Computed values

Ir-Cu-Al compound IrCuAl5 in Cm, #8 by SevenNet-l3i5 (machine-learned potential) => modulus of rigidity (Hill average) 37.68 GPa, VRH Young's modulus 102.1 GPa, isotropic Poisson ratio (VRH) 0.354, speed of sound (longitudinal, polycrystalline) 5.214 km s⁻¹, polycrystalline transverse sound velocity 2.476 km s⁻¹, Debye temperature (elastic) 335.7 K
In-Al-Bi compound In2AlBi3 in P3m1, #156 by MACE-MPA-0 (machine-learned potential) => modulus of rigidity (Hill average) 11.18 GPa, VRH Young's modulus 30.18 GPa, elastic stiffness coefficient c11 51.27 GPa, elastic stiffness coefficient c12 26.39 GPa, elastic stiffness coefficient c13 23.61 GPa, elastic stiffness coefficient c33 51.77 GPa
Ag2AuSn in Pmmn by PET-OMat-S (machine-learned potential) => modulus of rigidity (Hill average) 14.79 GPa, VRH Young's modulus 41.70 GPa
CsSnCl3 (cesium tin chloride) in Pm-3m, #221, lattice fixed to that of CsGeCl3 by GGA-PBEsol => modulus of rigidity (Hill average) 15.19 GPa, VRH Young's modulus 41.48 GPa, elastic stiffness coefficient c11 116.4 GPa, elastic stiffness coefficient c12 19.06 GPa, elastic stiffness coefficient c44 5.05 GPa, isotropic Poisson ratio (VRH) 0.366
Al in Fm-3m, #225 by EAM (force field) => modulus of rigidity (Hill average) 25.67 GPa, VRH Young's modulus 69.10 GPa, elastic stiffness coefficient c11 104.6 GPa, elastic stiffness coefficient c12 59.97 GPa, elastic stiffness coefficient c44 28.17 GPa; vs observed: shear modulus = 26 GPa (fcc), Young's modulus = 71 GPa (face-centered cubic), C11 = 107 GPa (single crystal, 300 K), C12 = 63 GPa (fcc), C44 = 28.2 GPa (fcc, single crystal)
HfSiC2 in P3m1 by PET-OMat-S+D3(BJ) (machine-learned potential) => modulus of rigidity (Hill average) 37.92 GPa, VRH Young's modulus 105.9 GPa, elastic stiffness coefficient c11 297.5 GPa, elastic stiffness coefficient c12 101.8 GPa, elastic stiffness coefficient c13 98.57 GPa, elastic stiffness coefficient c33 347.0 GPa
MgGeO3 in R32, #155 by GGA-PBE => modulus of rigidity (Hill average) 96.53 GPa, VRH Young's modulus 243.8 GPa, elastic stiffness coefficient c11 303.1 GPa, elastic stiffness coefficient c12 120.9 GPa, elastic stiffness coefficient c13 89.06 GPa
Li3BiTe3 (lithium bismuth telluride) in R3c, #161 by PET-MAD-S 1.6+D3(BJ) (machine-learned potential) => modulus of rigidity (Hill average) 10.42 GPa, VRH Young's modulus 26.71 GPa, elastic stiffness coefficient c11 39.01 GPa, elastic stiffness coefficient c12 16.07 GPa, elastic stiffness coefficient c13 11.27 GPa, elastic stiffness coefficient c33 30.54 GPa
HgZnTe2 in P-4m2 by GGA-PBE => modulus of rigidity (Hill average) 16.74 GPa, VRH Young's modulus 43.97 GPa, elastic stiffness coefficient c11 65.04 GPa, elastic stiffness coefficient c12 20.18 GPa, elastic stiffness coefficient c13 32.35 GPa
SnCdH3F3 in Pmmm, #47 by SevenNet-l3i5 (machine-learned potential) => modulus of rigidity (Hill average) 10.79 GPa, VRH Young's modulus 29.05 GPa
Mg2Si in Fm-3m by LDA => modulus of rigidity (Hill average) 49.00 GPa, VRH Young's modulus 115.2 GPa, elastic stiffness coefficient c11 124.3 GPa, elastic stiffness coefficient c12 26.66 GPa, elastic stiffness coefficient c44 49.13 GPa, isotropic Poisson ratio (VRH) 0.176; vs observed: shear modulus = 47.6 GPa (Voigt average from measured stiffnesses), Young's modulus = 120 GPa (antifluorite), C11 = 121 GPa, C12 = 22 GPa, C44 = 46.4 GPa (300 K), Poisson's ratio = 0.18
Sr2NbSnO6 (strontium niobium tin oxide) in P4/mmm, #123 by MACE-MPA-0 (machine-learned potential) => modulus of rigidity (Hill average) 70.49 GPa, VRH Young's modulus 179.2 GPa, elastic stiffness coefficient c11 260.7 GPa, elastic stiffness coefficient c12 61.09 GPa, elastic stiffness coefficient c13 66.99 GPa, elastic stiffness coefficient c33 262.2 GPa
Ga3As2Sb in P3m1, #156 by GGA-PBEsol => modulus of rigidity (Hill average) 36.51 GPa, VRH Young's modulus 91.43 GPa, elastic stiffness coefficient c11 114.0 GPa, elastic stiffness coefficient c12 38.01 GPa, elastic stiffness coefficient c13 30.22 GPa, elastic stiffness coefficient c33 128.1 GPa
HfVZr2S8 in C2/m by MACE-MPA-0 (machine-learned potential) => modulus of rigidity (Hill average) 21.30 GPa, VRH Young's modulus 54.29 GPa, isotropic Poisson ratio (VRH) 0.275, speed of sound (longitudinal, polycrystalline) 4.072 km s⁻¹, polycrystalline transverse sound velocity 2.270 km s⁻¹, Debye temperature (elastic) 267.1 K
zinc-blende Sn0.5Ge0.5 by SevenNet-0 (machine-learned potential) => modulus of rigidity (Hill average) 11.67 GPa, VRH Young's modulus 31.98 GPa, energy difference ΔE with respect to the wurtzite phase -0.13 meV per atom, isotropic Poisson ratio (VRH) 0.371, Vickers hardness (empirical model) 1.761 GPa, speed of sound (longitudinal, polycrystalline) 3.273 km s⁻¹
MgPbO3 (magnesium lead oxide) in R3c, #161 by GGA-PBEsol => modulus of rigidity (Hill average) 67.71 GPa, VRH Young's modulus 172.5 GPa, elastic stiffness coefficient c11 234.9 GPa, elastic stiffness coefficient c12 99.34 GPa, elastic stiffness coefficient c13 75.49 GPa